Computed values

According to r²SCAN+U, trigonal Cr<sub>16</sub>O<sub>25</sub> in No. 147 has a theoretical smallest valence-to-conduction band separation at the same k-point of 1.71 eV.

At the HSE level, monoclinic HfTiO<sub>4</sub> (hafnium titanate) in No. 13 shows a theoretical smallest valence-to-conduction band separation at the same k-point of 5.09 eV and a theoretical band gap including spin-orbit coupling of 4.81 eV. Measurements on HfTiO4 (orthorhombic, Pbcn) find an optical gap of 3.42 eV (nanostructure, nanocrystalline sputtered film, allowed indirect transition, optical transmission).

At the r²SCAN level, monoclinic CdCs<sub>6</sub>GeSb<sub>4</sub> in No. 11 shows a calculated density of 4.07 g/cm3, a decomposition energy (negative if stable) of 38 meV atom⁻¹ and an atomization energy per atom of 2.11 eV atom⁻¹.

According to r²SCAN+rVV10, rock-salt magnesium oxide has a bulk modulus B<sub>0</sub> of 170 GPa. When it is measured, the bulk modulus is 162.8 GPa (single crystal, adiabatic, ultrasonic).

At the HSE06 with spin-orbit coupling where it matters, averaged at 300 K, over all directions level, Sr3PbO4 in I-43m (carriers: holes) shows an average hole effective mass (HSE06) of 0.27 m₀.

At the r²SCAN level, rhombohedral Os<sub>3</sub>NiLa<sub>2</sub> in No. 166 shows a ΔH<sub>f</sub> of -0.16 eV atom⁻¹.

At the r²SCAN level, orthorhombic Ag<sub>4</sub>Cl in No. 63 shows an intermediate principal plasma energy normalized to the largest of 0.89, a fraction of incident solar radiation absorbed by a flat surface of 40 %, a daylight transmittance at a film thickness of 10 nm of 35 %, a negative of the ratio of the real to the imaginary part of the permittivity at 633 nm of 0.00, an optical reflectance for 633 nm light of 65 % and a variation of reflectance R with polarisation at 633 nm of 18 points.

At the HSE level, PbO2 in Fm-3m shows a net magnetic moment μ of 0.00 μB/atom.

At the DD-r²SCANH with spin-orbit coupling level, pyrochlore yttrium pyrogermanate in No. 227 shows a theoretical band gap of 6.39 eV.

At the GGA-PBEsol level, cubic CuTcSc<sub>2</sub> in No. 225 shows a square-wire resistivity ρ (w = 8 nm, T = 300 K, SOC included) of 24.0 micro-ohm cm.

According to r²SCAN, orthorhombic AlGaN<sub>2</sub> in No. 33 has a net magnetic moment μ of 0.00 μB/atom.

At the r²SCAN level, trigonal YDyO<sub>2</sub>S in No. 156 (temperature: 300) shows a r2SCAN Boltzmann-transport lattice thermal conductivity κ<sub>l</sub> along the best-conducting direction at 300 K of 16.08 W m⁻¹ K⁻¹, a Tr(κ<sub>L</sub>)/3 of the isotopically pure material at 300 K (BTE, r2SCAN functional) of 14.30 W m⁻¹ K⁻¹, a r2SCAN BTE 4ph share of heat-carrying phonon scattering at T = 300 K of 4.0 %, a cutoff MFP giving half of the total lattice thermal conductivity at 300 K by the BTE with the r2SCAN meta-GGA of 70.2 nm, a κ<sub>ph</sub>,a (300 K, r2SCAN BTE) of 16.08 W m⁻¹ K⁻¹ and a r2SCAN lattice thermal conductivity κ<sub>L</sub> in the b direction at 300 K from the phonon Boltzmann equation of 16.08 W m⁻¹ K⁻¹.

According to r²SCAN+rVV10, monoclinic MoVKO<sub>6</sub> in No. 8 has a calculated density of 4.05 g/cm3 and an atomization energy per atom of 5.51 eV atom⁻¹.

According to HSE, orthorhombic ScAlO<sub>3</sub> (scandium aluminate) in No. 33 has a κ<sub>lat</sub> (a axis, 300 K, HSE06 BTE) of 6.13 W m⁻¹ K⁻¹, a lattice thermal conductivity along the b axis at 300 K from the Boltzmann transport equation with HSE06 of 4.13 W m⁻¹ K⁻¹, a component of the lattice thermal conductivity tensor along c at 300 K (DFT-HSE06, BTE) of 4.57 W m⁻¹ K⁻¹, a MFP below which phonons contribute 50% of κ<sub>lat</sub> at 300 K (HSE06, BTE) of 23.6 nm, a κ<sub>L</sub>,avg (300 K, isotopically pure, BTE, HSE06) of 4.97 W m⁻¹ K⁻¹ and a 4-phonon scattering normalised by total scattering for heat-transporting modes at 300 K (phonon Boltzmann equation, HSE06 hybrid DFT) of 3.9 %.

At the r²SCAN level, tetragonal Cu<sub>3</sub>Pd<sub>4</sub>H<sub>3</sub> in No. 107 (spin-orbit: if heavy) shows a logarithmically averaged phonon energy ħω_log of 33.8 meV and a λ⟨ω²⟩ (r2SCAN, with any SOC correction) of 871 meV².

According to r²SCAN, quasi-harmonic to first order, NiS in P213 has a direction-averaged linear expansion coefficient α<sub>L</sub>(300 K) computed with the r2SCAN functional of 9.6 10⁻⁶/K, a r²SCAN mean coefficient of linear thermal expansion (CLTE) between 300 and 1000 K of 10.5 10⁻⁶/K, a r2SCAN-calculated mean Grüneisen constant at 300 K of 0.92 and a (∂P/∂T)_V at 300 K (r2SCAN) of 2.28 MPa/K. When NiS (R3m) is measured, the linear thermal expansion coefficient is 14.5 10⁻⁶/K (295 K).

According to r²SCAN, from the Fermi surface, NbS in P-6m2 has a ⟨ω<sub>p</sub>⟩ of 6.09 eV.

According to DD-r²SCANH with spin-orbit coupling, NaGaTe2 in Pmc21, #26 has a theoretical band gap of 1.60 eV.

At the r²SCAN+U level, orthorhombic Mn<sub>2</sub>BaO<sub>3</sub> in No. 71 shows an atomic volume of 14.2 Å³ per atom. When it is measured, the volume is 14.23 Å³/atom (diffraction).

At the r²SCAN level, YFe3RhAs12 in P21/m shows a r2SCAN Boltzmann-transport lattice thermal conductivity κ<sub>l</sub> along the best-conducting direction at 300 K of 1.95 W m⁻¹ K⁻¹.

At the r²SCAN level, rhombohedral Ti<sub>6</sub>LiC<sub>5</sub>O<sub>2</sub> in No. 166 shows a ΔH<sub>f</sub> of -1.54 eV atom⁻¹.

At the r²SCAN level, hexagonal HfMgB<sub>4</sub> in No. 191 shows an atomic volume of 9.8 Å³ per atom.

At the the Bethe-Salpeter equation (on r²SCAN's bands) level, orthorhombic TaBi<sub>3</sub>O<sub>7</sub> in No. 20 shows a BSE binding energy of the lowest singlet exciton of 0.261 eV, an exciton singlet–triplet splitting of 92.8 meV, a polarization-maximized oscillator strength of the lowest bright excitonic transition of 0.5 per nm³, a total oscillator strength of the first bright excitonic transition of 0.16 per nm³, an energy spacing from the lowest singlet exciton (S<sub>1</sub>) to the first nondark one of 0.000 meV and an E(first bright exciton) − E(S<sub>1</sub>) of 0.000 meV.

At the HSE level, Ba3SnS in Pnma shows a theoretical smallest valence-to-conduction band separation at the same k-point of 1.10 eV.